Computed values

CuO₂Br, (112̄0)-oriented slab, ca. 9 Å thick, in the ordered crystal's own setting by rVV10 => density of states N(E) averaged over approximately E_F ± 0.2 eV 0.730 states/eV per atom, spin polarisation near the Fermi level -8.86 %, maximum site-projected spin moment 0.320 μ_B
tetragonal Zn₅Ag₄Hf (110) (#123), 6.5 Å thick film by HSE06 => density of states N(E) averaged over approximately E_F ± 0.2 eV 0.387 states/eV per atom
CuPdSr₂As₄, (110)-oriented slab, thickness t ≈ 8 Å (ordered-cell indices), Ni substitution at the outermost Pd sites by BEEF-vdW => density of states N(E) averaged over approximately E_F ± 0.2 eV 0.456 states/eV per atom
tetragonal In₅NiPd₄ (110) (#123), 9.1 Å thick film by r2SCAN => density of states N(E) averaged over approximately E_F ± 0.2 eV 0.384 states/eV per atom
monoclinic Mo₂WNb₃ (010) (#8), 4.8 Å thick film by BEEF-vdW => density of states N(E) averaged over approximately E_F ± 0.2 eV 1.062 states/eV per atom
SnNi₂Nb, (110)-oriented slab, thickness of about 11 Å, with substitution of the outermost Sn by Pb by HSE06 => density of states N(E) averaged over approximately E_F ± 0.2 eV 0.347 states/eV per atom
orthorhombic Sn₂GaAu₂ (010) (#36), 19.4 Å thick film by PBEsol => density of states N(E) averaged over approximately E_F ± 0.2 eV 0.292 states/eV per atom
trigonal PrLi₃Sb₂ (#164) by LDA+U => density of states N(E) averaged over approximately E_F ± 0.2 eV 0.060 states/eV per atom, spin polarisation near the Fermi level 25.73 %, maximum site-projected spin moment 1.942 μ_B
tetragonal MnSrSb₂ (101) (#129), 8.1 Å thick film by PBEsol (remark: not the ground state) => density of states N(E) averaged over approximately E_F ± 0.2 eV 0.520 states/eV per atom, spin polarisation near the Fermi level 10.06 %, maximum site-projected spin moment 2.467 μ_B
orthorhombic Ti₂Zr₂HfN₅ (#71) by WC => density of states N(E) averaged over approximately E_F ± 0.2 eV 0.408 states/eV per atom
BaIn4Ge2 (P42/mnm), (001) surface, 4.5 Å film by r2SCAN (remark: doubtful) => density of states N(E) averaged over approximately E_F ± 0.2 eV 0.277 states/eV per atom
tetragonal AlSr₂O₄ (#139) by rev-vdW-DF2 => density of states N(E) averaged over approximately E_F ± 0.2 eV 1.053 states/eV per atom
Ni2MnGa (I4/mmm), (100) surface, 3.7 Å film by WC => density of states N(E) averaged over approximately E_F ± 0.2 eV 0.591 states/eV per atom, spin polarisation near the Fermi level -7.03 %, maximum site-projected spin moment 4.140 μ_B
orthorhombic PtNd (#63) by PBEsol => density of states N(E) averaged over approximately E_F ± 0.2 eV 2.623 states/eV per atom, mean Fermi speed 1.175 10⁵ m/s, spin polarisation near the Fermi level 81.11 %, maximum site-projected spin moment 3.231 μ_B [lab value: ordered moment 2.34 μB (for Nd, give or take 0.2, at 4.2 K, by neutron diffraction, on a polycrystal)]
cubic AlCoIrMn (#216) by MGGAC => density of states N(E) averaged over approximately E_F ± 0.2 eV 0.485 states/eV per atom, mean Fermi speed 2.256 10⁵ m/s, spin polarisation near the Fermi level 40.08 %, maximum site-projected spin moment 3.315 μ_B
ScIr2Ga4 (R-3m), (0001) surface, 6.9 Å film by vdW-DF-cx => density of states N(E) averaged over approximately E_F ± 0.2 eV 0.603 states/eV per atom
Sc2Zr3Zn2 (R3m), (11-20) surface, 11.9 Å film by HSE03 => density of states N(E) averaged over approximately E_F ± 0.2 eV 0.793 states/eV per atom
orthorhombic WV₃ (001) (#63), 4.3 Å thick film by r2SCAN => density of states N(E) averaged over approximately E_F ± 0.2 eV 1.392 states/eV per atom
cubic PtRhGe (110) (#216), 8.1 Å thick film by MS-PBEl => density of states N(E) averaged over approximately E_F ± 0.2 eV 0.516 states/eV per atom
monoclinic AlLa₂Si (100) (#11), 11.7 Å thick film by r2SCAN => density of states N(E) averaged over approximately E_F ± 0.2 eV 1.133 states/eV per atom
cubic PdPtSc₂ (110) (#225), 11.5 Å thick film by r2SCAN => density of states N(E) averaged over approximately E_F ± 0.2 eV 0.624 states/eV per atom
hexagonal SnAuHf₄N₂ (112̄0) (#187), 8.1 Å thick film by r2SCAN+SOC => density of states N(E) averaged over approximately E_F ± 0.2 eV 0.453 states/eV per atom
orthorhombic Ni₂Sc₂Si (100) (#71), 3.9 Å thick film by SOGGA => density of states N(E) averaged over approximately E_F ± 0.2 eV 0.939 states/eV per atom
orthorhombic NiCo₂TiSi₂ (100) (#31), 5.4 Å thick film by PBEsol => density of states N(E) averaged over approximately E_F ± 0.2 eV 0.794 states/eV per atom